Hf3Se2 in I4/mmm, +1.5% [110] uniaxial strain by HSE06+D3(BJ) => theoretical electronic band gap 0.00 eV
FrScO2 in P63/mmc by PET-MAD-S 1.6 (machine-learned potential) => B_0 115 GPa
Pb2CdO2Cl2 in C2/m by LDA => atomic volume 20.3 Å3/atom
zinc-blende magnesium selenide, biaxially strained by +2.4% in the (001) plane by HSE06 => theoretical smallest valence-to-conduction band gap at the same k-point 3.474 eV [observed: unstrained MgSe (zincblende, F-43m): band gap = 4.0 eV]
MgWSe4 in P2/c by LDA => heat of formation -0.43 eV per atom
tantala (Ta2O5) in Cmmm, [100]–[010] shear strain: +1.8% by PBEsol (remark: doubtful) => average κ_L at 300 K 11.93 W m-1 K-1, mean phonon thermal conductivity κ_ph at 300 K, excluding phonon-isotope scattering 11.94 W m-1 K-1 [observed: Ta2O5 (phase not stated): thermal conductivity = 0.12 W/(m K) (cross-plane, 0.5-2.0 um sputtered film on silicon)]
Al4GeSb2Te in I-42m by HSE06 => heat of formation -0.28 eV per atom
ordered Co5Si0.5Ge0.5 in C2/m by PBEsol+DMFT => theoretical electronic band gap 0.00 eV
trigonal selenium, +1.5% [1-100] uniaxial strain by r2SCAN+D3(BJ) (remark: doubtful: it relaxed to a cell whose proportions differ from the given one's by over 8%) => atomic volume 27.3 Å3/atom [observed: unstrained Se (P3121): volume = 27.26 Å³/atom (diffraction)]
VSn2S3Se3 in R3 by r2SCAN+D3(BJ) => lowest q = 0 optical phonon frequency ν_opt (minus sign if imaginary) 57.30 cm⁻¹
Na3HF2 in Immm by r2SCAN => heat of formation -2.06 eV per atom
antifluorite magnesium germanide in Fm-3m by LDA => heat of formation -0.31 eV per atom [observed: formation enthalpy = -115.2 kJ/mol (cubic, 298 K)]